First-principles data

[rev-vdW-DF2] Ti2AlN (P63/mmc): bulk modulus = 160 GPa; vs observed: bulk modulus = 169 GPa (powder, synchrotron X-ray diffraction in a diamond anvil cell to about 50 GPa)
[BEEF-vdW] alpha-ZrCr₂: elastic constant C33 = 247 GPa, elastic constant C44 = 58.4 GPa, elastic constant C66 = 58.4 GPa
[r2SCAN meta-GGA] scheelite-type SrWO₄ (remark: of the electrons alone, at long wavelengths): birefringence Δn = 0.00885
[BLYP] hcp Y: average volume per atom = 33.7 Å³/atom; vs observed: volume = 33.79 Å³/atom (diffraction)
[r2SCAN+D3] Heusler-type Mn₃Si: Mn spin magnetic moment ms = 3.02 Bohr magnetons; vs observed: ordered moment = 0.19 μB (DO3, for Mn, A,C site)
[rVV10] orthorhombic SiSe₂: average volume per atom = 28.2 Å³/atom; vs observed: volume = 28.28 Å³/atom (diffraction)
[DFT-LDA] CsGdCdSe₃ (Cmcm) (remark: in its own antiferromagnetic order): net magnetic moment μ = 0.00 μ_B/atom
[vdW-DF-cx] zircon-type LuPO₄: isotropic shear modulus = 72.2 GPa, Young's modulus of a randomly oriented polycrystal = 188 GPa, isotropic transverse contraction ratio = 0.300, elastic constant C11 = 296 GPa, elastic constant C12 = 31.5 GPa, elastic constant C13 = 103 GPa; vs observed: shear modulus = 73.3 GPa (Hill average of elastic constants measured by Brillouin scattering), Young's modulus = 192.1 GPa (Hill average of elastic constants measured by Brillouin scattering), Poisson's ratio = 0.31 (Hill average of elastic constants measured by Brillouin scattering), C11 = 320 GPa (Brillouin scattering), C12 = 36 GPa (Brillouin scattering), C13 = 115 GPa (Brillouin scattering)
[revPBE] hcp Tb (P63/mmc): isotropic shear modulus = 23.4 GPa, Young's modulus of a randomly oriented polycrystal = 57.9 GPa, isotropic transverse contraction ratio = 0.238, elastic constant C11 = 65.0 GPa, elastic constant C12 = 18.4 GPa, elastic constant C13 = 22.2 GPa; vs observed: shear modulus = 23 GPa (polycrystal, 298 K), Young's modulus = 57.2 GPa (polycrystal, 298 K), Poisson's ratio = 0.255 (alpha, hcp), C11 = 69.2 GPa (single crystal), C12 = 24.32 GPa (α, hcp, single crystal, 300 K, adiabatic), C13 = 21.8 GPa (hexagonal, single crystal, 298 K)
[revPBE+D3] β-Ga₂O₃ (C2/m): isotropic shear modulus = 70.4 GPa, Young's modulus of a randomly oriented polycrystal = 184 GPa, isotropic transverse contraction ratio = 0.308, elastic constant C11 = 213 GPa, elastic constant C12 = 110 GPa, elastic constant C13 = 121 GPa; vs observed: shear modulus = 88 GPa (β, single crystal), Young's modulus = 228 GPa (β, 298 K, Voigt average of measured single-crystal stiffnesses), Poisson's ratio = 0.295 (β, Voigt average from measured single-crystal stiffnesses)
[optB86b-vdW] W: unit-cell parameter a = 3.166 angstrom; vs observed: a = 3.165 Å (powder, X-ray diffraction standard value)
[revPBE+D3] B20 FeGe: Fe spin magnetic moment ms = 1.12 Bohr magnetons; vs observed: ordered moment = 1 μB (for Fe)
[DFT-LDA] rutile GeO₂ (P4₂/mnm): average volume per atom = 9.2 Å³/atom; vs observed: volume = 9.21 Å³/atom (diffraction)
[r2SCAN meta-GGA] Eu₂O₂(SO₄) (C2/c): E_f = -2.57 eV atom⁻¹
[r2SCAN+rVV10] GaCl₃ (C2/m): crystal cohesive energy = 3.10 eV atom⁻¹; vs observed: GaCl3 (phase not stated): cohesive energy = 2.97 eV per atom (heats of formation)
[r2SCAN meta-GGA] Ag: isotropic shear modulus = 29.3 GPa, Young's modulus of a randomly oriented polycrystal = 80.3 GPa, isotropic transverse contraction ratio = 0.370, elastic constant C11 = 124 GPa, elastic constant C12 = 92.7 GPa, elastic constant C13 = 92.7 GPa; vs observed: shear modulus = 29 GPa (polycrystal, cast block, average over directions, torsion), Young's modulus = 81 GPa (fcc, 293 K), Poisson's ratio = 0.367 (isotropic), C11 = 124 GPa (single crystal, 300 K), C12 = 93.7 GPa (single crystal, 298 K)
[r2SCAN+rVV10] rock-salt NaF: E_f = -2.98 eV atom⁻¹; vs observed: formation enthalpy = -136 kcal/mol (NaCl type, 298 K)
[PBE0] Li2O (Fm-3m): isotropic shear modulus = 75.2 GPa, Young's modulus of a randomly oriented polycrystal = 176 GPa, isotropic transverse contraction ratio = 0.168, elastic constant C11 = 220 GPa, elastic constant C12 = 22.4 GPa, elastic constant C13 = 22.4 GPa; vs observed: Young's modulus = 140 GPa (ceramic), C11 = 202 GPa (300 K, inelastic neutron scattering), C12 = 25 GPa
[vdW-DF-cx] AuI (P4₂/ncm): unit-cell parameter a = 4.194 angstrom, c-axis lattice parameter = 14.103 angstrom; vs observed: a = 4.35, c = 13.73 Å (tetragonal, powder)
[vdW-DF3-opt2] NbCo₃ (P6₃mc): E_f = -0.12 eV atom⁻¹; vs observed: NbCo3 (phase not stated): formation enthalpy = -14.1 kcal/mol (298 K)
[PET-OMAD, harmonic, on a structure that the potential relaxed and DFT didn't] NaCl (remark: without LO-TO splitting): highest optical phonon frequency at Γ = 167 cm^-1; vs observed: NaCl (Fm-3m): highest zone-centre phonon = 164 cm⁻¹ (film, far-infrared transmission)
[revTPSS] WCl₄ (C2/m): average volume per atom = 33.0 Å³/atom
[revPBE] BaTm2ZnO5 (Pnma): E_f = -2.74 eV atom⁻¹
[QSGW] rock-salt BaSe, on the r2SCAN+rVV10 structure: theoretical smallest direct band-gap energy Eg,dir = 4.46 eV; vs observed: smallest direct gap = 3.66 eV (NaCl type, single crystal, 2 K, direct gap at X point)
[PBE0] B1 TaC: unit-cell parameter a = 4.449 angstrom; vs observed: a = 4.456 Å
[HLE17] Ba₂V₂Te₂O₁₁ (P2₁/m), on the r2SCAN structure: theoretical band-gap energy = 3.34 eV
[LAK] BaMgF₄ (Cmc2₁): isotropic shear modulus = 35.5 GPa, Young's modulus of a randomly oriented polycrystal = 89.4 GPa, isotropic transverse contraction ratio = 0.260, elastic constant C11 = 143 GPa, elastic constant C12 = 35.3 GPa, elastic constant C13 = 68.7 GPa; vs observed: shear modulus = 33.18 GPa (orthorhombic, 293 K, Hill average of single-crystal constants, ultrasonic pulse), Poisson's ratio = 0.269 (orthorhombic, 293 K, Hill average of measured single-crystal constants, ultrasonic pulse)
[revPBE] CuNb₃O₈ (P2₁/c): E_f = -2.19 eV atom⁻¹
[vdW-DF2] Rb2CuVS4 (Fddd): unit-cell parameter a = 5.596 angstrom, lattice parameter b = 13.651 angstrom, c-axis lattice parameter = 23.848 angstrom; vs observed: a = 5.448, b = 13.31, c = 23.431 Å (293 K, diffraction, on the paper's own axes)
[optB86b-vdW] rhombohedral As: unit-cell parameter a = 3.799 angstrom, c-axis lattice parameter = 10.489 angstrom; vs observed: a = 3.76, c = 10.547 Å (299 K, diffraction)
[vdW-DF2] YbAs (Fm-3m): isotropic shear modulus = 26.2 GPa, Young's modulus of a randomly oriented polycrystal = 66.9 GPa, isotropic transverse contraction ratio = 0.279, elastic constant C11 = 116 GPa, elastic constant C12 = 17.9 GPa, elastic constant C13 = 17.9 GPa; vs observed: C11 = 250.5 GPa (NaCl structure, single crystal, Brillouin scattering), C12 = 147.8 GPa (NaCl structure, single crystal, Brillouin scattering)
[vdW-DF2] senarmontite (Sb₂O₃): unit-cell parameter a = 11.690 angstrom; vs observed: a = 11.152 Å (senarmontite, cubic, 299 K)